Calculated properties

monoclinic ordered Sn0.5Ge0.5O2 (#14)
functional: HSE06@PBE
calculated smallest direct gap: 2.438 eV

cubic CaCo2Se4 (#227)
functional: PBEsol
bulk modulus: 81 GPa

trigonal CdSiAsBr (#156)
functional: MS2
remark: doubtful: the average over energy may be far from the value at the Fermi level itself, and can even change the other way
density of states within about 0.2 eV of the Fermi level: 0.121 states/eV per atom

rhombohedral PbSiGe2 (#160)
functional: PBE
formation energy: 0.24 eV per atom

monoclinic Cr2VAs2I2 (#12), uniaxially strained by +2.4% along [001], zero transverse strain
functional: PBEsol
remark: doubtful
density of states within about 0.2 eV of the Fermi level: 0.327 states/eV per atom
spin polarisation near the Fermi level: 61.03 %

trigonal GaVC2 (#156), (0001) biaxial strain, ε = -1%
functional: PBEsol
energy relative to the unstrained cell: 2.191 meV/atom
mean in-plane stress, positive in tension: -2.947 GPa

CuFeSeTe (Pmm2), +0.8% biaxial strain in the (001) plane
functional: rev-vdW-DF2
net magnetic moment: 0.00 μB per atom

Ga2AlP3 (Cm)
functional: MACE-MPA-0 (machine-learned potential)
energy relative to the Cmc21 order with 44% unlike pairs: -0.696 meV/atom

orthorhombic ordered Sr0.5Ca0.5RuO3 (#38)
functional: MACE-MPA-0 (machine-learned potential)
volume: 12.1 Å³ per atom

CdMnS2 (Cm)
functional: r²SCAN
remark: doubtful
hole mass (harmonic mean over directions): 0.593 m_e

tetragonal ordered In0.5Al0.5P (#115), (001) biaxial strain, ε = -1%
functional: PBEsol
volume: 22.6 Å³ per atom

tetragonal ordered In0.5Al0.5Sb (#115)
functional: GW (G₀W₀@LDA)
calculated band gap: 0.98 eV

tetragonal TiNiSi4 (#123)
functional: MACE-MPA-0 (machine-learned potential)
bulk modulus: 135 GPa

trigonal HgSe (#154)
functional: PBE
lattice constant a: 4.577 Å
lattice constant c: 9.969 Å
density: 7.699 g/cm³
mean distance to the nearest neighbour: 2.518 Å
lab value: HgSe (tiemannite, F-43m): density = 8.24 g/cm³ (calculated from X-ray cell)

Hf4S3Te3Se2, sheet, -2% biaxial strain in its plane
functional: PBE
remark: doubtful
work function: 4.99 eV

Pt (Fm-3m)
functional: PBE
volume: 15.7 Å³ per atom
lab value: volume = 15.09 Å³/atom (diffraction)

monoclinic HfZr2N3 (#11), uniaxially strained by +0.5% along [100]
functional: PET-OMat-S (machine-learned potential)
volume: 12.0 Å³ per atom

TiW3Al2C2 (P-3m1), P-3m1 order with 0% unlike pairs
functional: PBE
remark: doubtful: it includes the strain energy of another functional's geometry
formation energy: -0.20 eV per atom

theta-Al2O3 (#12), uniaxially strained by +0.5% along [010]
functional: PET-OMAD-S (machine-learned potential)
volume: 9.5 Å³ per atom
lab value: unstrained Al2O3 (C2/m): volume = 9.37 Å³/atom (diffraction)

tetragonal Pb2TiMnO6 (#123), uniaxially strained by -2.4% along [110]
functional: CHGNet 0.3.0 (machine-learned potential)
volume: 12.1 Å³ per atom

trigonal LiNiO6Cl (#149), (11-20) biaxial strain, ε = +2%
functional: PET-MAD-S 1.6 (machine-learned potential)
volume: 9.7 Å³ per atom

alpha-NaAlO2 (#166)
functional: PBE+D3
remark: doubtful
hole mass (harmonic mean over directions): 1.048 m_e

monoclinic OsRu3Sb8 (#12)
functional: PBEsol
shear modulus (Hill average): 87.05 GPa
Young's modulus (Hill average): 214.6 GPa
Poisson's ratio (Hill average): 0.233
longitudinal speed of sound in a polycrystal: 5.093 km/s
transverse speed of sound in a polycrystal: 3.006 km/s
elastic Debye temperature: 359.0 K

orthorhombic LiBiZr2Se6 (#25)
functional: optB88-vdW
calculated band gap: 0.36 eV